Within r2SCAN meta-GGA, Cd4Zn2Se5Te in P3m1 is found to have a volume of 28 Å³ per atom.
Hf2Co in I4/mcm was studied in rVV10, where its volume equals 18 Å³ per atom.
Within r2SCAN meta-GGA, InBPSb in Pmm2 is found to have a volume of 22 Å³ per atom.
Within DFT-LDA, RbCaSbI6 in P312 (remark: doubtful: it relaxed to a cell whose proportions differ from the given one's by over 8%; without LO-TO splitting) is found to have a top optical phonon of 205 cm⁻¹.
TiIr2Cu in I4/mmm was studied in PET-OMat-S (machine-learned potential), where its lowest optical phonon at the zone centre (negative if imaginary) equals 110.8 cm⁻¹.
MgTiAuCu in F-43m was studied in DFT (PBEsol), where its elastic constant C44 equals 83.93 GPa, its Drude plasma energy (mean over directions) equals 3.624 eV, its resistivity times mean free path, ρλ (mean over directions) equals 15.26 10⁻¹⁶ Ω m², its Poisson's ratio (Hill average) equals 0.328, its longitudinal speed of sound in a polycrystal equals 4.590 km/s and its transverse speed of sound in a polycrystal equals 2.320 km/s.
Within r2SCAN meta-GGA, Co4P4SeS3 in R3 is found to have a mean electron mass of 3.32 electron masses.
ScPdAg in Fmm2 was studied in r2SCAN meta-GGA, where its volume equals 18 Å³ per atom.
Within DFT (PBEsol), Zr4TiGa in P4/mmm is found to have a volume of 20 Å³ per atom.
Within HSE06 hybrid DFT, NbSb4 in C2/c is found to have an energy of formation of 0.0 eV per atom.
In the lab, Ga2Se3 (Cc) shows a volume of 24.56 Å³/atom (diffraction). Ga2Se3 in I41md was studied in r2SCAN+SOC, where its volume equals 28 Å³ per atom.
Within LDA+U, Pb2FeO2F2 in I4/mmm is found to have a largest spin moment on one atom of 3.625 μB.
SOCl2 in P21/m was studied in optB88-vdW (remark: doubtful: it relaxed to a cell whose proportions differ from the given one's by over 8%), where its lowest optical phonon at the zone centre (negative if imaginary) equals 61.79 cm⁻¹.
Within PET-OMAD-S (machine-learned potential), BaSnS2 in Pm is found to have a bulk modulus of 39 GPa.
infinite-layer SrCuO2 in P4/mmm (+1.6% biaxial strain in the (001) plane) was studied in PET-OMAD-S (machine-learned potential), where its energy relative to the unstrained cell equals 7.044 meV/atom and its mean in-plane stress, positive in tension equals 5.322 GPa.
Within r2SCAN meta-GGA, PdAu4Sn in C2/m (+1.5% biaxial strain in the (010) plane) is found to have a volume of 18 Å³ per atom.
RbCu3Se2 in P-3m1 was studied in DFT (PBEsol), where its elastic constant C13 equals 13.96 GPa, its elastic constant C33 equals 17.83 GPa, its elastic constant C44 equals 16.88 GPa, its Poisson's ratio (Hill average) equals 0.263, its longitudinal speed of sound in a polycrystal equals 2.673 km/s and its transverse speed of sound in a polycrystal equals 1.516 km/s.
Within HSE06 hybrid DFT, Ta2IrAl3 in P63/mmc is found to have an energy of formation of -0.7 eV per atom.
Within PBEsol+D3, ordered CsCuTe0.75Se0.25 in Cm (-3% uniaxial strain along [100]) is found to have a calculated band gap of 1.6 eV.
GaAlS2Se in Cm (+2.4% uniaxial strain along [010]) was studied in PET-OMAD-S (machine-learned potential), where its energy relative to the unstrained cell equals 3.490 meV/atom and its uniaxial stress, positive in tension equals 2.032 GPa.
PdPtSi in F-43m was studied in vdW-DF3-opt2, where its lowest optical phonon at the zone centre (negative if imaginary) equals 176.1 cm⁻¹.
In4NAs3 in P3m1 (at 3 GPa) was studied in AM05, where its volume equals 24 Å³ per atom.
Within r2SCAN meta-GGA, WRhPt in Imm2 is found to have a volume of 15 Å³ per atom.
GaAl3N3As in P3m1 was studied in BEEF-vdW, where its volume equals 14 Å³ per atom.
As measured, unstrained TaNO (P21/c) has a smallest direct gap of 2.67 eV (powder, optical). Within DD-r2SCANH, baddeleyite-type TaNO (+2% biaxial strain in the (001) plane, other dimensions held) is found to have a calculated smallest direct gap of 3.401 eV.
RbGeAs in P3m1 was studied in r2SCAN meta-GGA, where its hole mass (harmonic mean over directions) equals 0.252 m_e.
Within HSE06 hybrid DFT, AcAg2BS4 in I222 (-2.4% uniaxial strain along [100]) is found to have a calculated band gap of 1.6 eV.
Within HISS, Ta3Ga in P4/mmm (remark: doubtful) is found to have a mean Fermi velocity of 3.726 10⁵ m/s.
Within r2SCAN meta-GGA, LaNiIn2Si in Imm2 (on the lattice of LaPdIn2Si) (remark: without LO-TO splitting) is found to have a top optical phonon of 297 cm⁻¹.
Within SevenNet-l3i5 (machine-learned potential), TiTa7 in P4/mmm is found to have a volume of 18 Å³ per atom.
Within PET-OMAD-S (machine-learned potential), δ′-Ti2N (-3% biaxial strain in the (100) plane, other dimensions held) is found to have an energy relative to the unstrained cell of 28.14 meV/atom and a mean in-plane stress, positive in tension of -13.36 GPa.
Within DFT (PBEsol), ordered Sn0.25Si0.75 in Cmcm is found to have a shear modulus (Hill average) of 46.38 GPa, a Young's modulus (Hill average) of 115.5 GPa, a Poisson's ratio (Hill average) of 0.246, a Vickers hardness (empirical estimate) of 7.003 GPa and a longitudinal speed of sound in a polycrystal of 6.160 km/s.